Computed values

With DFT (PBEsol), we obtain for N substituting for S (site 4 of 4) in MgS in P63mc (1 in 24) an a-axis lattice constant of 3.988 Å, a c lattice constant of 25.66 Å, an average distance from the impurity site to the 4 nearest atoms of 2.093 Å and a relative change in volume per atom of -2.125 %.

With DFT (r2SCAN), we obtain for the (100) surface of PtCu2 in I4/mmm (6.9 Å film) an E_surf of 2.0 J/m2.

Calculations on the (110) facet of PbCl₂ in #225 (12.2 Å slab) with DFT (PBEsol) yield an average distance from each atom to its closest neighbor of 2.862 Å, a slab thickness between the outermost nuclei of 9.814 Å and a min. internuclear distance of 2.784 Å.

Calculations on the (100) surface of CeMn2Ge2 in I4/mmm (7.9 Å film) with DFT (PBEsol) (remark: doubtful) yield an electronic DOS in a window of about ±0.2 eV centered on the Fermi energy of 1.346 states/eV per atom, an electron spin polarization in an energy window around EF of -48.02 % and a maximum atom-resolved spin moment of 2.643 μ_B.

Calculations on a neutral native P interstitial (Pᵢ) in In₃P₂Sb in #156 (24-atom supercell under +2% (0001) biaxial strain ({111} of the parent cubic lattice)) with DFT (PBEsol) yield a displacement d_max of the most displaced host atom of 2.201 Å.

With DFT (PBEsol), we obtain for the (100) facet of GaTiSb in #43 (6.6 Å slab) a WF of 4.2 eV.

With AM05, we obtain for the (110) facet of NaC in #142 (11.8 Å slab) (remark: doubtful: it includes the strain energy of another functional's geometry) an E_surf of 0.5 J/m2.

Calculations on Ge-site As (As(Ge)) in W₂Ta₂GeSi₇ in #8 (1 of 4 replaced) with r²SCAN+D3(BJ)-ATM yield an electronic DOS in a window of about ±0.4 eV centered on the Fermi energy of 0.219 states/eV per atom.

Calculations on the (010) facet of Sn₂Pb₃S₅ in #12 (8.8 Å slab) with DFT (PBEsol) yield a conduction band minimum below the vacuum level of 3.6 eV.

With DFT (PBE), we obtain for the (112̄0) facet of Sn₂STe in #166 (6.4 Å slab) a calculated energy gap of 0.0 eV.

With DFT (PBE), we obtain for a (110)-cut slab of HgTe (t ≈ 7 Å, outermost Te atoms replaced with S) a conduction band minimum below the vacuum level of 5.2 eV.

Calculations on C substituting for N in Fe3N in P6322 (1 in 6) with DFT (PBE) yield an a-axis lattice constant of 4.657 Å, a c lattice constant of 4.314 Å, an average distance from the impurity site to the 6 nearest atoms of 1.915 Å and a relative change in volume per atom of 0.118 %.

Experiment gives ScKCs2Cl6 (Fm-3m) a = 10.873 Å (elpasolite). With DFT (PBE), we obtain for elpasolite ScKCs₂Cl₆ an a-axis lattice constant of 11.07 Å.

Calculations on a two-dimensional structure of BAs in #42 (1L) with DFT (r2SCAN) yield a conduction band minimum below the vacuum level of 4.1 eV.

With DFT-LDA, we obtain for CoCO₃ in #167 (remark: not the ground state) a maximum atom-resolved spin moment of 2.522 μ_B.

Calculations on Bi substituting for Te in PtSTe in P-3m1 (1 in 8) with r²SCAN+D3(BJ) yield an energy of substitution of 0.2 eV.

With DFT (PBE), we obtain for a two-dimensional structure of WMo₂Se₃Te₃ (remark: doubtful: it includes the strain energy of another functional's geometry) an E_mix (reference: WSeTe and MoSeTe sheets of the same type) of -1.818 meV/atom.

With DFT (PBEsol), we obtain for neutral antisite S on the Se sublattice (S(Se)) in HgCdSSe in #160 (28-site supercell) a calculated electronic gap between occupied and empty levels of 0.000 eV.

With DFT (PBE), we obtain for MnTiAsSb in P3m1 a magnetic moment per atom of 0.8 Bohr magnetons per atom.

When SnSe (orthorhombic (GeS-type, Pnma)) is measured, the electron affinity is 4.03 eV ((100) face, photoemission plus optical absorption). Calculations on a sheet of alpha-SnSe in Pnma (2 layers) with DFT-LDA yield a conduction band minimum below the vacuum level of 3.8 eV.

Calculations on the (11-20) surface of Na3Li3Sb2 in P3m1 (10.1 Å film) with DFT (PBE) yield an E_surf of 0.3 J/m2.

With DFT (PBEsol), we obtain for the (112̄0) facet of Sn₅SSe₄ in #166 (8.4 Å slab) an E_vac − E_VBM of 4.6 eV.

With AM05, we obtain for Zn2SO in P-4m2 (remark: doubtful: it includes the strain energy of another functional's geometry) an excess enthalpy over a mechanical mixture of F4̄3m ZnO and F4̄3m ZnS of 99.51 meV/atom.

With DFT (PBEsol), we obtain for the (100) facet of NaHS in #11 (11.3 Å slab) an E_vac − E_VBM of 5.0 eV.

With DFT (PBE), we obtain for HgZn₃Mg₄Se₂Te₆ in #8 a conduction-band effective mass of 0.11 mₑ.

With optB86b-vdW, we obtain for NiVSi in #216 (remark: doubtful) an electronic DOS in a window of about ±0.4 eV centered on the Fermi energy of 1.010 states/eV per atom and an electron spin polarization in an energy window around EF of 66.31 %.

Calculations on a neutral Mo vacancy in MoReS2Te2 in Imm2 (24-atom cell) with optB88-vdW yield an electronic DOS in a window of about ±0.4 eV centered on the Fermi energy of 0.440 states/eV per atom.

Calculations on C substituting for N (next to 3 B) in SbBN2 in P-3m1 (1 in 16) with rev-vdW-DF2 yield a calculated largest eigenvalue gap in the neighborhood of the Fermi level of 0.816 eV and a calculated electronic gap between occupied and empty levels of 0.443 eV.

Calculations on the (100) facet of Ru₂CSi in #4 (13.2 Å slab) with DFT (PBE) yield an electronic DOS in a window of about ±0.2 eV centered on the Fermi energy of 0.469 states/eV per atom.

With DFT (PBEsol), we obtain for a (100)-cut slab of ZrO₂ (~10 Å thick) an E_vac − E_VBM of 7.3 eV.

Calculations on Ge₂SbGaTe₅ in #156 with DFT (r2SCAN) yield an electronic DOS in a window of about ±0.4 eV centered on the Fermi energy of 0.300 states/eV per atom.

With PBEsol+D3, we obtain for a neutral N interstitial in trigonal Se in P3221 (27-atom cell, from the pure elements) (remark: doubtful: it includes the strain energy of another functional's geometry) a formation energy of 2.7 eV.